Calculated properties

Task: estimate the DFT (LDA) result for cubic calcium fluoride (Fm-3m).
Answer: average volume per atom 13 Å^3/atom
In the lab, it shows a volume of 13.59 Å³/atom (diffraction).

Task: estimate the SevenNet-l3i5 (machine-learned potential) result for Sr4Al6O13 (I-43m).
Answer: average volume per atom 17 Å^3/atom